Calculations on Ga2AlAs3 (space group Cm) (-1% uniaxial strain along [100]) with GFN1-xTB (tight binding) yield a strain energy of 0.574 meV/atom and a σ (uniaxial, tension positive) of -0.787 GPa.

Calculations on a two-dimensional crystal of ordered Sn0.5Ge0.5Sb2Te4 (+2% uniaxial strain along the shortest lattice vector, other dimensions fixed) with HSE03 yield a theoretical lowest direct band-gap energy E_dir of 0.965 eV.

With PBE+U, we obtain for tetragonal Cr2SbO6 (space group P42/mnm) a net spin moment of 0.56 Bohr magnetons per atom.

With DFT (PBE), we obtain for tetragonal SnBaO2 (space group P4mm) ((001) biaxial strain, ε = -1.5%) a strain energy of 1.610 meV/atom and an average in-plane stress (tensile positive) of -0.883 GPa.

Calculations on rhombohedral ordered InAl0.5Ga0.5O3 (space group R3) ((0001) biaxial strain, ε = -1%) with PET-MAD-S 1.6 (machine-learned potential) yield a volume of 10.5 A^3/atom.

Calculations on a two-dimensional crystal of SnBa3O4 with HSE06@PBE (remark: doubtful) yield an EA of 2.98 eV.

Calculations on Ga2BiSe4 (space group P4/nnc) with SevenNet-l3i5 (machine-learned potential) yield a volume of 29.0 A^3/atom.

Calculations on tetragonal NiCo2Rh (space group P4/mmm) with DFT (r2SCAN) yield a theoretical band gap E_g of 0.00 eV.

With PBE+D3(BJ), we obtain for hexagonal VWSe4 (space group P-6m2) a net spin moment of 0.14 Bohr magnetons per atom.

Calculations on monoclinic TaY2SbO8 (space group Cm) with DFT (r2SCAN) (remark: doubtful) yield an effective mass of electrons of 1.50 m0.

Experiment gives NaNiO2 (C2/m) a volume of 9.98 Å³/atom (diffraction). With MACE-MPA-0 (machine-learned potential), we obtain for O'3-sodium nickel oxide a volume of 10.3 A^3/atom.

With EAM (force field), we obtain for orthorhombic Ni8AuFe3 (space group Pmmm) (remark: without LO-TO splitting) a highest Γ-point phonon frequency of 298 cm-1.

Calculations on rhombohedral PtCr7O12 (space group R-3) with PBE+U yield a volume of 10.1 A^3/atom.

With DFT (PBEsol), we obtain for orthorhombic Zn2MgO3 (space group Cmc21) a volume of 11.9 A^3/atom.

As measured, AlN (F-43m) has a highest zone-centre phonon of 646 cm⁻¹ (film, infrared spectroscopic ellipsometry). With MACE-MPA-0 (machine-learned potential), we obtain for cubic aluminum nitride (space group Fm-3m) (remark: without LO-TO splitting) a highest Γ-point phonon frequency of 412 cm-1.

With MACE-MPA-0 (machine-learned potential), we obtain for orthorhombic NbTa2HfO8 (space group Imm2) ((100) biaxial strain, ε = +1.6%) a volume of 12.5 A^3/atom.